Q: What does DFT (PBEsol) give for MoNb₃W₄ (P4/mmm) (uniaxial [110] strain of -3%) (remark: doubtful: two programs disagree under PBEsol)?
A: The refractive index at 589 nm is 3.532 and the extinction coefficient at 589 nm is 3.776.

Q: What does HSE06 hybrid DFT give for AgAl₃Cu₃ (P1) (P1 chemical order, 42% hetero-pairs)?
A: The computed band gap is 0.00 eV.

Task: estimate the WC result for MgZn₂ (C2/c) (biaxial ε_∥ = +1.5%, (001) plane).
Answer: volume 16.0 Å³ per atom
Measurements on unstrained MgZn2 (P63/mmc) find a volume of 16.23 Å³/atom (diffraction).

Task: estimate the PET-OMat-S (machine-learned potential) result for MnTaV₆ (Cmmm) (remark: without LO-TO splitting).
Answer: highest zone-center phonon 288 cm⁻¹

Task: estimate the HSEsol result for GeHfRu (P6̄2m).
Answer: density of states within about 0.2 eV of the Fermi level 0.286 states/eV per atom

Q: What does r2SCAN meta-GGA give for TcPdO4 (P21/c) (+1.5% biaxial strain in the (001) plane)?
A: The longest distance from O to its first shell of neighbours is 2.144 Å and the strain normal to the (001) plane is -1.267 %.

Task: estimate the rVV10 result for HfVS2Se2 (P-3m1) (on the lattice of HfTaS2Se2).
Answer: mean distance to the nearest neighbour 2.560 Å and mean distance from the V site to its 6 nearest neighbours 2.563 Å

Task: estimate the DFT (PBEsol) result for N₅VZr₄ (R3̄m).
Answer: formation energy -1.77 eV per atom

Q: What does r2SCAN meta-GGA give for V4CrMn3 (P4/mmm)?
A: The density of states within about 0.2 eV of the Fermi level is 0.600 states/eV per atom.

Task: estimate the HSE06 hybrid DFT result for Na2Zn2SbAs (P-4m2).
Answer: computed band gap 0.54 eV

Q: What does HSE06 hybrid DFT give for Ir₂Ti (Cmmm)?
A: The elastic Debye temperature is 412.6 K.

Task: estimate the PET-OMat-S (machine-learned potential) result for AgCoCu2Al6 (P3m1).
Answer: elastic constant C44 55.87 GPa, Poisson's ratio (Hill average) 0.269, longitudinal speed of sound in a polycrystal 6.085 km/s, transverse speed of sound in a polycrystal 3.423 km/s and elastic Debye temperature 457.0 K

Task: estimate the rev-vdW-DF2 result for Al₈Nb (I4/mmm).
Answer: volume 16.5 Å³ per atom

Q: What does GLLB-SC give for BeCuGaSe₃ (Cc)?
A: The electron effective mass is 0.16 electron masses.

Task: estimate the r2SCAN+rVV10 result for BaO₆RuScSr (F4̄3m) (remark: not the ground state).
Answer: largest spin moment on one atom 1.742 μB

Q: What does DFT (PBEsol) give for Fe₂Si (diiron silicide) (P6̄2m)?
A: The computed band gap is 0.00 eV.

Task: estimate the WC result for Mn3FeHg2Al2 (Fmmm).
Answer: density of states within about 0.2 eV of the Fermi level 0.556 states/eV per atom, spin polarisation near the Fermi level -31.61 % and largest spin moment on one atom 2.907 μB

Q: What does PET-OMat-S (machine-learned potential) give for In₄LiY₅ (P4/mmm) (uniaxial [100] strain of +0.8%)?
A: The volume is 26.4 Å³ per atom.

Task: estimate the DFT (PBEsol) result for HSSc (P6̄m2).
Answer: formation energy -1.50 eV per atom

Task: estimate the DFT (PBEsol) result for CeCu2Si2 (I4/mmm).
Answer: formation energy -0.60 eV per atom

Task: estimate the r2SCAN+D3(BJ)-ATM+SOC result for C₁₄H₄I₆N₄ (P1̄) (remark: doubtful).
Answer: hole mass (harmonic mean over directions) 2.739 m_e

Task: estimate the SevenNet-0 (machine-learned potential) result for In₂Ir₂MgNb₃Ni (Amm2).
Answer: lowest optical phonon at the zone centre (negative if imaginary) 46.28 cm⁻¹

Q: What does r2SCAN meta-GGA give for InNiY (P6₃/mmc)?
A: The volume is 20.6 Å³ per atom.

Q: What does DFT-LDA give for B3 beryllium monosulfide (biaxial ε_∥ = +1%, (001) plane)?
A: The computed band gap is 3.69 eV.
Experimentally, unstrained BeS (F-43m) has a band gap of 5.5 eV.